Calculated properties

According to TPSS, C1 Si1 Sn2 (space group Pmm2, No. 25) (remark: doubtful: it includes the strain energy of another functional's geometry) has an E_f of 0.4 eV atom⁻¹.
According to SCAN, TiMoSe2Te2 (space group P-6m2) (remark: doubtful: it includes the strain energy of another functional's geometry) has an E_f of -0.6 eV atom⁻¹.
According to PBEsol, Ca3BiCl3 (space group Pm-3m) has an E_f of -1.8 eV atom⁻¹.
According to WC, NaNbO3 (space group Pm) (remark: doubtful: it includes the strain energy of another functional's geometry) has an E_f of -2.5 eV atom⁻¹. In the lab, NaNbO3 (orthorhombic perovskite, Pbcm) shows a formation enthalpy of -1299 kJ/mol (powder, 298 K, oxide melt solution calorimetry with thermochemical cycle).
According to PBEsol, Cr1 Mn2 Si1 (space group Fm-3m, No. 225) has an E_f of -0.4 eV atom⁻¹.
At the LDA level, Al3Ga2N3As2 (space group Cm) shows an E_f of -0.7 eV atom⁻¹.
According to LAK, ZrSiO₄ (zirconium silicate) (space group P-4m2, No. 115) (remark: doubtful: it includes the strain energy of another functional's geometry) has an E_f of -2.8 eV atom⁻¹. Experiment gives ZrSiO4 (phase not stated) a formation enthalpy of -484 kcal/mol (298 K).
At the AM05 level, CoRuCu4 (space group P4/mmm) (remark: doubtful: it includes the strain energy of another functional's geometry) shows an E_f of 0.9 eV atom⁻¹.
According to r2SCAN, C1 Hf1 N1 Nb1 (space group C2, No. 5) has an E_f of -1.3 eV atom⁻¹.
According to SCAN, Ge1 Ir2 Pt2 Si3 (space group Pm, No. 6) (remark: doubtful: it includes the strain energy of another functional's geometry) has an E_f of -0.8 eV atom⁻¹.
According to MACE-MPA-0 (machine-learned potential), Au2 Ni1 Pd1 Si4 (space group Pm, No. 6) has an E_f of -0.2 eV atom⁻¹.
According to r2SCAN, TaW6N7 (space group R-3) (remark: doubtful: it includes the strain energy of another functional's geometry) has an E_f of -0.1 eV atom⁻¹.